Computed values

Crystal	Symmetry	Case	Functional	Remark	Result	experiment
ordered Hf$_{0.5}$Zr$_{0.5}$Br$_4$	P2, No. 3	-	PBE+D3(BJ)	-	volume 32.2 Å³/atom	-
ordered In$_{0.25}$Al$_{0.75}$N	P3m1, No. 156	neutral point defect V$_{\mathrm{In}}$, 32-atom host supercell	WC	doubtful: the moment doesn't fit the electron count, so bands are partly filled on this k-mesh	net spin moment of the cell 2.233 μB; largest spin moment on one atom 0.210 μB	-
LiInTe2	P3m1	(11-20) surface, 9.2 Å film	DFT-HSE06	-	ionization potential 6.03 eV	-
ordered Zr$_{0.5}$Ti$_{0.5}$O$_2$	Pmc2$_1$, No. 26	-	MACE-MPA-0 (machine-learned potential)	doubtful	formation energy -3.29 eV/atom	ZrTiO4 (alloy, Pbcn): formation enthalpy = -2024 kJ/mol (298.15 K, oxide-melt solution calorimetry)
PdIr	R-3m	(10-11) surface, 9.4 Å film	RPBE	-	work function 4.76 eV	-
ZnGeN2	R3m	-	MACE-MPA-0+D3(BJ) (machine-learned potential)	-	shear modulus (Hill average) 74.97 GPa; Young's modulus (Hill average) 193.3 GPa; elastic constant C11 283.7 GPa; elastic constant C12 100.1 GPa; elastic constant C13 75.71 GPa; elastic constant C33 306.4 GPa	-
HfZr$_2$TiO$_8$	C222, No. 21	-	DFT-r2SCAN	-	calculated band gap 3.39 eV	-
HfTiGe$_2$O$_8$	P-1, No. 2	-	r²SCAN0	-	calculated band gap 4.58 eV	-
CoFe(100) surface	Cmmm, No. 65	film 8.3 angstroms in thickness	DFT-PBEsol	-	mean distance to the nearest neighbour 2.361 Å; distance between the film's outermost nuclei 6.914 Å; shortest distance between two atoms 2.335 Å	-
copper aluminum ditelluride	R3m, No. 160	neutral point defect Li$_{\mathrm{i}}$, 28-atom host supercell	DFT-PBEsol	-	density of states within about 0.4 eV of the Fermi level 0.160 states/eV per atom	-
HfSnSe$_2$S$_2$	-	two-dimensional crystal	RPBE	-	formation energy -0.81 eV/atom	-
CdAlGaTe$_4$	I-4, No. 82	-	RPBE+D3	-	volume 32.8 Å³/atom	-
α-SnS	Pnma	(010) surface, 10.1 Å film	DFT-PBE	-	surface energy 0.37 J/m2	-
Al$_4$SiO$_8$(001) surface	C2/m, No. 12	film 22.3 angstroms in thickness	SevenNet-0 (machine-learned potential)	-	surface energy 1.57 J/m2	-
hexagonal gadolinium oxide(0001) surface	P-3m1, No. 164	film 11.5 angstroms in thickness	DFT (LDA)	-	magnetic moment 2.80 μB/atom	-
Pd2SiGe	Pmc21	-	PET-MAD-S 1.6 (machine-learned potential)	-	transverse speed of sound in a polycrystal 2.608 km/s; elastic Debye temperature 348.4 K	-
HfNb$_3$C$_2$N$_2$	P-6m2, No. 187	point defect B$_{\mathrm{N}}$, site fraction 1/8	DFT-PBE	doubtful	substitution energy 2.19 eV	-
CsMn$_2$P$_2$(101) surface	I4/mmm, No. 139	film 3.7 angstroms in thickness	DFT-PBE	-	largest spin moment on one atom 3.010 μB	-
ordered Hf$_{0.5}$Zr$_{0.5}$O$_2$(100) surface	P2$_1$, No. 4	film 10.1 angstroms in thickness	HSE06@PBE	-	electron affinity 3.06 eV	-
AlNbTe$_4$	P2/m, No. 10	two-dimensional crystal, layer count 1	PET-OMat-S (machine-learned potential)	doubtful: it includes the strain energy of another functional's geometry	formation energy -0.30 eV/atom	-
MnP-type NiSi	Pnma	-	DFT-r2SCAN	-	formation energy -0.48 eV/atom	formation enthalpy = -20.5 kcal/mol (298 K, listed as formation energy)
platinum	-	neutral point defect H$_{\mathrm{i}}$, 27-atom supercell, elemental reference states	rev-vdW-DF2	doubtful: it includes the strain energy of another functional's geometry	formation energy 0.84 eV	-
WB4	Immm	neutral H interstitial, 40-atom cell	DFT-r2SCAN	-	density of states within about 0.4 eV of the Fermi level 0.100 states/eV per atom	-
molybdenum sulfide selenide	C2/m, No. 12	two-dimensional crystal, N = 2 layers	PBE+D3(BJ)	-	ionization potential 5.19 eV	-